Calculated properties

Ag2CoAl (space group Fm-3m) | MACE-MPA-0 (machine-learned potential) | atomic volume: 15 Å³ per atom
Fe6Co5Ni (space group Cmmm) | PBE | atomic volume: 11 Å³ per atom
Fe3Co2Ni2 (space group Cm), (010) in-plane biaxial strain of +4.5% | PBE | magnetic moment: 1.8 μ_B/atom
ordered Mg0.75Cd0.25O (space group Cm), P = 6 GPa | LDA | computed band-gap energy: 1.3 eV
ZnCdGaAl3O8 (space group R3m), (0001) in-plane biaxial strain of -0.75% | MACE-MPA-0 (machine-learned potential) | elastic strain energy: 1.206 meV atom⁻¹ | mean in-plane stress (negative in compression): -2.517 GPa
CoNi4Si10 (space group R-3m), (0001) in-plane biaxial strain of +1.2% | BLYP | computed band-gap energy: 0.0 eV
stumpflite (PtSb) | PET-OMat-S (machine-learned potential) | heat of formation: -0.4 eV per atom; vs observed: formation enthalpy = -105 kJ/mol (298.15 K, direct synthesis calorimetry)
MgPt3O6 (space group Cmmm) | MACE-MPA-0 (machine-learned potential) | heat of formation: -1.1 eV per atom
Hf2Ti3N5 (space group R-3m), -1.5% uniaxial strain along [0001] | PBE | DOS near E_F (about ±0.2 eV): 0.398 states/eV per atom | elastic strain energy: 2.637 meV atom⁻¹ | applied uniaxial stress (σ > 0 for tension): -5.343 GPa
YSc2N3 (space group C2/m) | PBE | atomic volume: 13 Å³ per atom
RbLaHf2O6 (space group P4/mmm) | HSE06@PBE | computed band-gap energy: 5.2 eV
delafossite CuAlO2 (space group R-3m) | PBEsol | atomic volume: 10 Å³ per atom; vs observed: volume = 10.04 Å³/atom (diffraction)
Ni3Cu3Sn2 (space group Amm2) | LDA | DOS near E_F (about ±0.2 eV): 0.557 states/eV per atom
CaCuP (space group P6_3/mmc), +3% [0001] uniaxial strain, lateral dimensions fixed | PBEsol | DOS near E_F (about ±0.2 eV): 0.191 states/eV per atom | elastic strain energy: 5.066 meV atom⁻¹ | applied uniaxial stress (σ > 0 for tension): 2.830 GPa
ScAlO3 (space group R3m), under uniaxial strain of +1% in the [11-20] direction | rev-vdW-DF2 (remark: doubtful) | electron effective mass m*: 1.64 m₀
YbMg2SbBi (space group P3m1), -2.25% [0001] uniaxial strain, lateral dimensions fixed | SCAN (remark: 4f levels left out) | hole eff. mass (directional harmonic avg.): 0.195 m₀ | elastic strain energy: 3.171 meV atom⁻¹ | applied uniaxial stress (σ > 0 for tension): -1.687 GPa